Computed values

- Na₂Ta₂Se₃S [#156], biaxial ε_∥ = -2%, (0001) plane: r2SCAN strain energy 9.471 meV per atom, mean in-plane stress σ_∥ (positive = tensile) -3.894 GPa
- ZrMn₆Ge₆ [#191], 120° magnetic order: PBEsol V/N 13.5 Å^3/atom; vs measured: ZrMn6Ge6 (P6/mmm): volume = 14.27 Å³/atom (diffraction)
- SnS, sheet, on the lattice of SnSe: HSE06@PBE calculated band gap 1.97 eV
- Sc7Ni2Te2 [Imm2]: r2SCAN V/N 21.5 Å^3/atom
- C10H8Br2Cl2N2Pd [P-1], at 0.5 GPa: HSE06+D3(BJ) calculated minimum direct band gap 4.199 eV
- MgCd₃Zn₂Se₆ [#156]: PET-OMAD-S+D3(BJ) (machine-learned potential) Voigt–Reuss–Hill shear modulus 15.14 GPa, polycrystalline Young's modulus (Hill) 41.75 GPa, C11 76.10 GPa, C12 47.64 GPa, C13 43.62 GPa, C33 97.23 GPa
- MnPd₅P [#123], lattice fixed to that of MnNi₅P: PBEsol magnetic moment per atom 0.60 μB/atom; vs measured: unstrained MnPd5P (anti-CeCoIn5-type tetragonal, P4/mmm): saturation moment per atom = 0.5714 μB (powder, 2 K, isothermal magnetization)
- MoPdS₄ [#14]: PBEsol θ_D from elastic constants 449.5 K
- LuGaO₃ [#221]: rSCAN E_form -2.57 eV/atom
- Y₄AuHg [#123]: SCAN+rVV10 V/N 27.1 Å^3/atom
- PNO₂H₆ [#12]: r²SCAN+D3(BJ) D(E) averaged from about 0.2 eV below to about 0.2 eV above E_F 0.528 states/eV per atom
- CsNaVF₂Br₄ [#119]: SevenNet-0 (machine-learned potential) lowest zone-center optical phonon frequency (negative if imaginary) -73.83 1/cm
- Hf5Mn3 [P4/mmm]: PBEsol V/N 16.7 Å^3/atom
- Cu₅PdNi₂ [#139]: HSE06 C33 186.1 GPa, C44 92.61 GPa, Poisson's ratio (Voigt–Reuss–Hill average) 0.340, longitudinal sound velocity v_l (polycrystalline) 4.897 km/s, speed of sound (shear waves, polycrystal) 2.409 km/s, θ_D from elastic constants 352.2 K
- Mg2HgZn2Se5 [R3m]: r2SCAN calculated minimum direct band gap 1.023 eV
- Y₂MgAl [#123]: MS1 E_form -0.31 eV/atom